Simulation summary

Crystal  Space group  System  measured  Method  Remark  Cell volume per atom [A^3/atom]
monoclinic ZrCl4  P2/c  -  volume = 27.82 Å³/atom (diffraction)  vdW-DF-cx  -  27.2
rhombohedral Sc2In2GaN5  R3m  -  -  PET-OMat-S+D3(BJ) (machine-learned potential)  -  11.5
trigonal Ga3AlP2N2  P3m1  -  -  PBEsol  -  15.5
wurtzite AlP  P63mc  at 0.5 GPa  -  PBE+D3  -  20.4
AlGa3O6  R3  +1.6% biaxial strain in the (10-10) plane  -  PBEsol  -  9.6
YIn3Te4  I422  -  -  SevenNet-0 (machine-learned potential)  -  30.6
orthorhombic Ti3MoCN  Imm2  uniaxial strain ε = +3% along [010]  -  PBEsol  -  12.8
orthorhombic IrAg2NiAl4  Pmm2  -  -  PBEsol  -  14.6
tetragonal MnFe2Ni9  P4/mmm  -0.5% (001) biaxial strain  -  MEAM (force field)  -  11.2
monoclinic LuAg2MnO4  C2/m  -  -  PBE  -  14.1
tetragonal ordered HgS0.5Te0.5  P4/mmm  -  -  PBE  -  25.6
VZr2TaSi4  Pmmm  -  -  PBEsol  -  15.7
Fe2OSe  R-3m  -  -  PBEsol  not the ground state  12.3
orthorhombic Rh4CoPb2P  Pbam  -  -  PBE  -  16.4
cubic TbFe4P12  Im-3  -  -  PBE  -  13.9
rock-salt NaF  Fm-3m  -2% biaxial strain in the (111) plane  unstrained NaF (Fm-3m): volume = 12.49 Å³/atom (341 K, diffraction)  PBE  -  12.6
cubic Ti2MoPt  Fm-3m  -  -  PET-OMAD-S (machine-learned potential)  -  15.0
Al2AsSb  P4/mmm  at 4 GPa  -  LDA  -  19.4
Mo2N  I41/amd  -  volume = 11.76 Å³/atom (diffraction)  r²SCAN  -  12.0
orthorhombic GaVS4  Cmmm  at 7.5 gigapascals  -  PBEsol  -  17.2
3R-MoSe2  R3m  +1.5% biaxial strain in the (0001) plane  -  GFN1-xTB (tight binding)  doubtful: it relaxed to a cell whose proportions differ from the given one's by over 8%  20.7
HfTi3Si2Ge2  Pmm2  -  -  BLYP  -  17.4
orthorhombic Ge2Si  Pmn2_1  uniaxial strain ε = -4.5% along [001]  -  LDA  -  20.9
tetragonal MoCSi  I4mm  +2% (001) biaxial strain  -  PBEsol  -  11.8
orthorhombic HfSnO4  Pmma  -3% (100) biaxial strain  -  PBEsol  -  19.5
orthorhombic GaSn  Imm2  -  -  SevenNet-0 (machine-learned potential)  -  24.1
monoclinic Mg6SnZnSe8  C2/m  -2% (001) biaxial strain  -  MACE-MPA-0 (machine-learned potential)  -  21.1
SrZn2As2  P-3m1  -  -  r²SCAN  -  22.4
tetragonal Na2MnZnAs2  P-4m2  -  -  PBE  -  20.6
calcite CaCO3  R-3c  -  volume = 12.25 Å³/atom (295 K, diffraction)  MACE-MPA-0 (machine-learned potential)  -  12.6
Ta2S5  Pmmn  -  -  PBE  -  31.5
monoclinic CdIn2Se4  C2  -  -  PET-MAD-S 1.6 (machine-learned potential)  -  29.3